At the DFT-PBE level, MnCoRu2O6 (R3) (1 + 1 superlattice) (remark: not the ground state; doubtful) shows a formation enthalpy of -1.01 eV/atom.
According to HSE06@PBE, AlGaPAs (Pmm2) (1 + 1 superlattice) has a calculated energy band gap of 1.88 eV.
At the DFT-r2SCAN level, RbCuS2 (Cmcm) shows a volume per atom of 32.0 Å³ per atom.
At the DFT-PBEsol level, NbSiCSn (Pmn21) shows a D(E) averaged from about 0.4 eV below to about 0.4 eV above EF of 0.473 states/eV per atom.
According to AM05, Ge has a D(E) averaged from about 0.4 eV below to about 0.4 eV above EF of 0.037 states/eV per atom.
At the DFT-PBEsol level, MnFeW2Si4 (Pmm2) (1 + 1 superlattice) shows a D(E) averaged from about 0.4 eV below to about 0.4 eV above EF of 0.660 states/eV per atom, a spin polarisation of the electronic states near the Fermi level of 0.75 % and a largest atomic spin magnetic moment of 1.036 Bohr magnetons.
At the optB88-vdW level, ZrN (P63/mmc) shows a D(E) averaged from about 0.4 eV below to about 0.4 eV above EF of 0.279 states/eV per atom.
According to DFT-PBEsol, NiSn (P63/mmc) has a volume per atom of 16.8 Å³ per atom. Experimentally, NiSn (P63/mmc) has a volume of 18.18 Å³/atom (diffraction).
According to HSE03, a nanosheet of WSeTe (two layers, turned 180°, Se over W) has a calculated lowest direct band-gap energy E_dir of 1.009 eV.
According to DFT-PBEsol, LaScNb2O8 (I-4) has a volume per atom of 12.2 Å³ per atom.
According to DFT-PBE, ordered Al0.5In0.5N (R-3m) has a formation enthalpy of -0.28 eV/atom.
At the MS2 level, a nanosheet of C (remark: doubtful) shows a work function φ of 4.04 eV.
At the DFT-PBE level, ordered Si0.5Ge0.5 (Pbcm) (2 + 2 superlattice) shows a calculated energy band gap of 0.36 eV. As measured, Si0.5Ge0.5 (alloy, amorphous) has an optical gap of 1.43 eV (film, hydrogenated a-Si,Ge:H, about 50 at.% Ge, magnetron sputtered, Tauc plot).
According to DFT-PBEsol, YInAlN3 (P3m1) has a mh* (harmonic average over directions) of 0.710 mₑ.
According to SevenNet-0 (machine-learned potential), Zr3Nb3Hg2 (R-3) (2 + 2 superlattice) has a K0 of 110 GPa.
At the DFT-PBE level, a nanosheet of TaSe2 (two layers, parallel, Se over Se) shows a work function φ of 5.41 eV.